Simulation summary

| Formula | Symmetry | Case | experimental value | Functional | Remark | ω_max(Γ) [cm⁻¹] |
|---|---|---|---|---|---|---|
| C3H9ISn | P21/m | at 4.5 GPa | - | r2SCAN+D3(BJ) | doubtful: the cells may differ in a second way, such as a distortion that only some of them made, so their differences needn't come from the stated change; without LO-TO splitting | 3219 |
| Li2TeI6 | R-3 | - | - | optB88-vdW | without LO-TO splitting | 233 |
| hcp Mg | P63/mmc | +3% biaxial strain in the (0001) plane | unstrained Mg (hcp, P63/mmc): highest zone-centre phonon 7.23 THz (290 K, Γ3+ mode, from force-constant fit to measured phonon data) | EAM (force field) | without LO-TO splitting | 325 |
| Mn2Rh3Ge | P-3m1 | - | - | r²SCAN | without LO-TO splitting | 259 |
| NaLi3Ta4O12 | Im-3 | - | - | SevenNet-l3i5 (machine-learned potential) | without LO-TO splitting | 872 |
| Ni3N2 | R-3c | - | - | PET-OMat-S (machine-learned potential) | without LO-TO splitting | 506 |
| Ti2NiSi2 | P4/mbm | - | - | HSE06 | without LO-TO splitting | 488 |
| rock-salt HfN | Fm-3m | - | - | LDA | without LO-TO splitting | 521 |
| Ir4Pt3 | Imm2 | - | - | PET-OMat-S (machine-learned potential) | without LO-TO splitting | 177 |
| Ga4Al4Se7S | P3m1 | - | - | rVV10 | without LO-TO splitting | 441 |
| C4H11NO2Te | Pmn21 | - | - | rVV10 | without LO-TO splitting | 3187 |
| InAlO3 | R3c | -2% biaxial strain in the (10-10) plane | - | PBEsol | without LO-TO splitting | 705 |
| C5H10N2O6 | P21 | at 6 GPa | - | CHGNet 0.3.0+D3(BJ) (machine-learned potential) | without LO-TO splitting | 3491 |
| Cd2SeTe | P-4m2 | +2% uniaxial strain along [100] | - | CHGNet 0.3.0+D3(BJ) (machine-learned potential) | without LO-TO splitting | 136 |
| Ti4Ru5Al | P4/mmm | - | - | PET-OMat-S (machine-learned potential) | without LO-TO splitting | 372 |
| Au2Cu3NiBi2 | Amm2 | - | - | MACE-MPA-0 (machine-learned potential) | without LO-TO splitting | 179 |
| ZrCoNi2Al4 | P4/mmm | - | - | PET-OMat-S (machine-learned potential) | without LO-TO splitting | 358 |
| fluorite-type NiSi2 | - | +0.75% biaxial strain in the (001) plane | - | GFN1-xTB (tight binding) | without LO-TO splitting | 210 |
| Pt3Ag7 | Amm2 | - | - | EAM (force field) | without LO-TO splitting | 191 |
| kaliochalcite (KH3Cu2S2O10) | - | - | - | SevenNet-0 (machine-learned potential) | without LO-TO splitting | 3447 |
| CO2-III | Cmce | +1.5% biaxial strain in the (010) plane | CO2 (alpha-CO2 (cubic), Pa-3): highest zone-centre phonon 2344 cm⁻¹ (film, 65 K, infrared transmission spectroscopy) | rVV10 | without LO-TO splitting | 2293 |
| MgZrPd2 | P4/mmm | - | - | HSE06 | without LO-TO splitting | 256 |
| IrPt2Cu3 | Pmmm | - | - | PBEsol | without LO-TO splitting | 230 |
| As5P | - | isolated sheet, +3% biaxial strain in its plane | - | MACE-MPA-0 (machine-learned potential) | without LO-TO splitting | 288 |